Calculated properties

formula	space group	case	functional	result	measured
ε-iron monosilicide	-	under 16 GPa pressure	PBEsol	volume 10.2 Å³/atom	-
BiSb3SeTe5	R3m, rhombohedral	-	PBE+D3(BJ)	volume 31.1 Å³/atom	-
rock-salt aluminum nitride	-	-	PBE	theoretical band gap 4.37 eV	AlN (2H, P63mc): band gap = 6.2 eV (300 K)
MgGeO3	C2/c	-	PBE0@PBE	theoretical band gap 5.45 eV	MgGeO3 (Pbca): optical gap = 5.68 eV (polycrystal, 295 K, diffuse reflectance)
Ge5Se6Sn	Pm, monoclinic	-	PET-MAD-S 1.6 (machine-learned potential)	bulk modulus 31 GPa	-
PtZnO2	P4/nmm	-0.75% biaxial strain in the (001) plane	SCAN	theoretical smallest direct gap 1.223 eV	-
AgCo3W2	R-3m, rhombohedral	-	MACE-MPA-0 (machine-learned potential)	bulk modulus 235 GPa	-
ordered CdS0.5Te0.5	R3m, rhombohedral	lattice fixed to that of Hg2STe	PBEsol	theoretical band gap 0.00 eV	-
ordered W0.25Mo0.75	Cmmm, orthorhombic	uniaxial strain ε = -3% along [010]	EAM (force field)	lowest optical phonon at the zone centre (negative if imaginary) 94.02 cm⁻¹	-
LiMgPt4	P-6, hexagonal	ε_biax = +2.4% in the (0001) plane	PW91	volume 15.7 Å³/atom	-
ReS4Se4W3	P3m1, trigonal	ε_biax = +2% in the (0001) plane	PBE+D3(BJ)	volume 18.9 Å³/atom	-
AsGa6P5	Pmm2, orthorhombic	-	PET-OMat-S (machine-learned potential)	volume 21.3 Å³/atom	-